DFT results

Tm2Cu2Hg (P4/mbm), (221) surface / r2SCAN meta-GGA / γ_surf: 1.34 J/m^2
Mn16O3SeF24 (I222) / r2SCAN+U / highest magnetic moment on any atom: 4.22 μ_B / μ_0M_s: 0.00 T / energy advantage of parallel spin alignment over the best alternative arrangement: -22 meV per magnetic atom
monoclinic Na2Mo3Te3O16 (C2, monoclinic) / HSE06 hybrid DFT / computed minimum direct band gap: 3.80 eV; vs measured: band gap = 2.95 eV
(111) orthorhombic CaBi2 surface (Cmcm, orthorhombic) / r2SCAN+rVV10 (remark: perhaps lowered by a distortion) / γ_surf: 0.63 J/m^2
rhombohedral Bi2SnS4 (R-3m, rhombohedral) / r2SCAN+rVV10 / shear modulus: 23 GPa / elastic modulus: 58 GPa
calcite-type ScBO3 / derived from HSE06, and from the study of self-trapping (r2SCAN+rVV10, with the carrier's self-interaction removed), with any spin-orbit correction / computed energy gap, corrected for any spin-orbit coupling, minus the depth of the self-trapped hole (STH) state measured from the VBM: 4.43 eV
rhombohedral CaZrO3 (R-3, rhombohedral) / r2SCAN meta-GGA / cell volume per atom: 13.7 Å^3/atom; vs measured: CaZrO3 (Pm-3m): volume = 12.99 Å³/atom (diffraction)
cubic Y8VNi7Bi8 (F-43m, cubic) / r2SCAN meta-GGA / ρ: 8.58 g/cm³ / E_compound − E_competing phases: 117 meV per atom / cohesive energy of the solid: 4.36 eV atom⁻¹ / density of states at the Fermi level: 0.00 per eV per atom
tetragonal CaScPd2 (P4/mmm, tetragonal) / r2SCAN meta-GGA / magnetic moment per atom: 0.00 Bohr magnetons per atom
(110) tetragonal Y2Ag surface (I4/mmm, tetragonal) / r2SCAN meta-GGA / r2SCAN-calculated energy of nondissociative adsorption of CH4: -0.06 eV
tetragonal In4GeAs2Te (I-42m, tetragonal) / r2SCAN+rVV10 / E_f: -0.28 eV atom⁻¹
(010) orthorhombic MgAl2GeN4 surface (Pmn21, orthorhombic) / DD-RSH-CAM, as a correction to r2SCAN (remark: about 0.5 eV less on a face of like energy) / ionisation potential of the most stable crystal face calculated with DD-RSH-CAM: 6.81 eV / DD-RSH-CAM electron affinity: 1.15 eV
(10-3) monoclinic ScSe3 surface (P21/m, monoclinic) / r2SCAN+rVV10 / work function Φ: 5.78 eV
hexagonal Pr3TaO4I6 (P63/m, hexagonal) / HSE06 hybrid DFT (remark: 4f levels left out) / computed minimum direct band gap: 2.72 eV
orthorhombic LiGdO2 (Pnma, orthorhombic) / r2SCAN meta-GGA / elongation of the Wulff polyhedron: 1.349 / flatness of the Wulff polyhedron: 1 / relative area of the most exposed facet family in the Wulff construction: 36 % / mean surface energy of the equilibrium morphology: 1.09 J/m^2 / formation energy at a particle size of 5 nm: -2.957 eV atom⁻¹ / degree of sphericity of the equilibrium crystal habit: 0.93
CdPtRh2O6 (Cmmm) / r2SCAN meta-GGA / cell volume per atom: 11.4 Å^3/atom
(10-14) rhombohedral ordered KBr0.2Cl0.8 surface (R-3m, rhombohedral) / r2SCAN meta-GGA / γ_surf: 0.26 J/m^2
rhombohedral Hg3(BO3)2 (R-3c, rhombohedral) / r2SCAN+rVV10 / magnetic moment per atom: 0.00 Bohr magnetons per atom
cubic K6OTe2 (Fm-3m, cubic) / HSE06 hybrid DFT / computed minimum direct band gap: 2.21 eV
orthorhombic Ba3FeSbO7 (Cmcm, orthorhombic) / r2SCAN+U / computed bandgap: 2.53 eV
Ta3MnRu4 (Pmmm) / r2SCAN meta-GGA / ρ: 13.59 g/cm³ / cohesive energy of the solid: 6.96 eV atom⁻¹
AlNbO4 (I41md) / HSE06 hybrid DFT / computed bandgap: 3.66 eV
CaTi(BO3)2 (R-3) / r2SCAN meta-GGA / magnetic moment per atom: 0.00 Bohr magnetons per atom
orthorhombic Rb16CoFe15F48 (Fmmm, orthorhombic) / r2SCAN+U / shear modulus: 32 GPa / elastic modulus: 84 GPa